First-principles data

tetragonal Ga4InSb5 (space group I-4m2, no. 119)
functional: optB88-vdW
volume: 31.7 Å³ per atom

Pb2SSe (space group I41/amd), at 2 GPa
functional: HSE06
volume: 27.1 Å³ per atom

orthorhombic SO2 (sulfurous anhydride) (space group Pmc21, no. 26)
functional: HSE06+D3(BJ)
volume: 13.7 Å³ per atom
measured: SO2 (Aea2): volume = 18.45 Å³/atom (143 K, diffraction)

orthorhombic GaInP2 (space group Cmmm, no. 65), under an applied pressure of 6 GPa
functional: GFN1-xTB (tight binding)
volume: 23.6 Å³ per atom

orthorhombic CoFe3B2 (space group Fmm2, no. 42)
functional: HSEsol
volume: 9.1 Å³ per atom

monoclinic BiAl2SbTe4 (space group P2/m, no. 10), under an applied pressure of 2 GPa
functional: r²SCAN
volume: 27.1 Å³ per atom

tetragonal Zn2CdSTe2 (space group I-4m2, no. 119)
functional: LDA
volume: 26.0 Å³ per atom

trigonal AlB2P3 (space group P3m1, no. 156), uniaxially strained by +1.5% along [0001]
functional: PBEsol+D3(BJ)
volume: 14.2 Å³ per atom

tetragonal Mo5HfGe2 (space group P-4m2, no. 115)
functional: optB88-vdW
volume: 16.0 Å³ per atom

SrCaO2 (space group P4/mmm)
functional: MACE-MPA-0 (machine-learned potential)
volume: 15.9 Å³ per atom

GaAl2N3 (space group Cc)
functional: r²SCAN
volume: 10.7 Å³ per atom

Ca2Li3 (space group P-3m1)
functional: r2SCAN+SOC
volume: 31.3 Å³ per atom